Simulation summary

When HgMg4S3Se2 (R3m) is calculated with GGA-PBEsol, the ΔEf is -1.1 eV/atom.
We ran GGA-PBE on Al3PAs2 (P3m1) and found that its effective mass of electrons is 0.33 m₀.
We ran GGA-PBEsol on CdZn3O4 (Cm) (remark: doubtful: the gap is so narrow that the bands may be inverted) and found that its effective mass of electrons is 0.07 m₀.
We ran GGA-PBEsol on CuAl (Pm-3m) and found that its volume is 13 Å³ per atom. In the lab, CuAl (C2/m) shows a volume of 14.03 Å³/atom (diffraction).
We ran r²SCAN on Sc3YAl2N6 (Cm) and found that its effective mass of electrons is 0.69 m₀.
We ran GGA-PBEsol on TlCl (Cmcm) and found that its ΔEf is -1.0 eV/atom. When TlCl (Pm-3m) is measured, the formation enthalpy is -204.1 kJ/mol, or -1.058 eV/atom (298 K).
When AuCuSn2 (P-3m1) (uniaxial strain ∥ [1-100]: -4.5%) is calculated with GGA-PBE, the near-Fermi-level density of states (DOS, window half-width ≈ 0.2 eV) is 0.353 states/eV per atom, the Fermi-surface average of vF is 10.83 10⁵ m/s and the stress along the uniaxial loading direction (positive for tension) is -2.701 GPa.
When tetragonal perovskite strontium hafnate (-2.25% biaxial strain parallel to (001), zero out-of-plane strain) is calculated with GGA-PBEsol, the average nearest-neighbor distance is 2.144 angstrom, the minimum first-shell coordination distance d_min of Sr is 2.533 angstrom and the distance from strontium to the furthest atom in its first coordination sphere is 2.793 angstrom.
When Ba2MgB6O12 (R-3) is calculated with GLLB-SC, the effective mass of electrons is 0.54 m₀.
When La2YAl3O9 (Cmmm) is calculated with HSE06@PBE, the computed energy band gap is 4.9 eV.
We ran HSE on Ba2HfTiO6 (Fm-3m) and found that its computed energy band gap is 3.9 eV. Experimentally, BaHf0.5Ti0.5O3 (alloy, amorphous) has an optical gap of 4.6 eV (film, spectroscopic ellipsometry).
When La3ScGe3 (P-6m2) is calculated with SevenNet-l3i5 (machine-learned potential), the ΔEf is -0.8 eV/atom.